crystal; space group; case; functional; remark; result; observed
Zn4B6O13; I-43m; -; DFT-HSE06; -; "theoretical direct band gap 5.62 eV; mass density 4.26 g/cm3; energy relative to competing phases -31 meV atom⁻¹"; band gap = 5.82 eV (powder, absorption spectroscopy)
beta-As2Te3; R-3m, no. 166; -; DFT-HSE06; -; "theoretical direct band gap 0.56 eV; bandgap calculated with spin–orbit coupling (SOC) 0.40 eV"; "As2Te3 (amorphous): optical gap = 0.83 eV (300 K, liquid quenched); As2Te3 (monoclinic, C2/m): band gap = 1.0 eV (0 K)"
RhGdSr3O6; R-3c, no. 167; -; DFT-HSE06; -; "theoretical direct band gap 4.03 eV; bandgap calculated with spin–orbit coupling (SOC) 3.90 eV"; -
SnAg2K2Se4; P2/c, no. 13; -; DFT-HSE06; -; "theoretical direct band gap 1.79 eV; bandgap calculated with spin–orbit coupling (SOC) 1.74 eV"; SnAg2K2Se4 (monoclinic): band gap = 1.8 eV (single crystal)
LiNdTi2O6; Pmc21; -; DFT-HSE06; 4f levels left out; "theoretical direct band gap 4.87 eV; bandgap calculated with spin–orbit coupling (SOC) 4.77 eV"; -
In4HgAs4Se; R3m, no. 160; -; r2SCANh; -; "theoretical direct band gap 0.39 eV; mass density 6.06 g/cm3; energy relative to competing phases 3 meV atom⁻¹"; -
Hf3CeO8; P1, no. 1; -; DFT-HSE06; -; "theoretical direct band gap 3.73 eV; bandgap calculated with spin–orbit coupling (SOC) 3.54 eV"; -
perovskite HfCaS3; -; -; DFT-HSE06; -; "theoretical direct band gap 2.32 eV; bandgap calculated with spin–orbit coupling (SOC) 2.27 eV"; -
ordered GeTe0.5Se0.5; Pmc2_1, no. 26; -; DFT-HSE06; -; theoretical direct band gap 1.19 eV; -
Cd5OS4; I-4m2, no. 119; -; HSE06+D3; -; "theoretical direct band gap 1.82 eV; bandgap calculated with spin–orbit coupling (SOC) 1.80 eV; mass density 5.23 g/cm3; energy relative to competing phases 47 meV atom⁻¹"; -
SrBa2TeO6; C2/m, no. 12; -; DFT-HSE06; -; "theoretical direct band gap 5.48 eV; mass density 6.15 g/cm3; energy relative to competing phases -42 meV atom⁻¹"; -
CdSiN2; Pna2_1, no. 33; -; DFT-HSE06; -; "theoretical direct band gap 3.38 eV; mass density 5.93 g/cm3; energy relative to competing phases 82 meV atom⁻¹"; -
fergusonite YNbO4; C2/c; -; DFT-HSE06; -; "theoretical direct band gap 5.38 eV; bandgap calculated with spin–orbit coupling (SOC) 5.24 eV"; band gap = 4.55 eV (monoclinic fergusonite, powder, UV-vis diffuse reflectance), optical gap = 4.3 eV (luminescence excitation spectrum)
Ag3GeP7; P2_1/m, no. 11; -; DFT-HSE06; -; theoretical direct band gap 0.85 eV; -
ordered Hg0.75Zn0.25Se; I-42m, no. 121; -; DFT-HSE06; -; "theoretical direct band gap 0.39 eV; bandgap calculated with spin–orbit coupling (SOC) 0.27 eV"; -
beta-NaFeO2-type ZnGeN2; -; no spin; r2SCANh; -; "theoretical direct band gap 3.13 eV; mass density 6.12 g/cm3"; ZnGeN2 (orthorhombic, Pna21): band gap = 3.3 eV (direct)
Sr3TeO6; P2_1/c, no. 14; -; DFT-HSE06; -; "theoretical direct band gap 5.41 eV; bandgap calculated with spin–orbit coupling (SOC) 5.23 eV"; -
Sr2CaAlO4F; Ima2; -; DFT-HSE06; -; theoretical direct band gap 6.56 eV; -
BiZn2VO6; P-1; -; HSEsol; -; "theoretical direct band gap 4.17 eV; bandgap calculated with spin–orbit coupling (SOC) 4.07 eV; mass density 6.35 g/cm3; energy relative to competing phases 7 meV atom⁻¹"; band gap = 2.4 eV (powder, diffuse reflectance)
InZn2AgS4; I-42m, no. 121; -; DFT-HSE06; -; theoretical direct band gap 2.21 eV; -
AlSrLiF6; P-31c, no. 163; -; DFT-HSE06; -; "theoretical direct band gap 9.88 eV; bandgap calculated with spin–orbit coupling (SOC) 9.84 eV"; optical gap = 10.4 eV (optical absorption edge)
ZrGe2O6; Pbcn, no. 60; -; DFT-HSE06; -; theoretical direct band gap 4.87 eV; -
Al2WO6; P42/mnm; -; DFT-HSE06; -; "theoretical direct band gap 3.05 eV; bandgap calculated with spin–orbit coupling (SOC) 3.04 eV"; -
CsTeF5; Pbcm, no. 57; -; DFT-HSE06; -; "theoretical direct band gap 6.92 eV; bandgap calculated with spin–orbit coupling (SOC) 6.84 eV"; -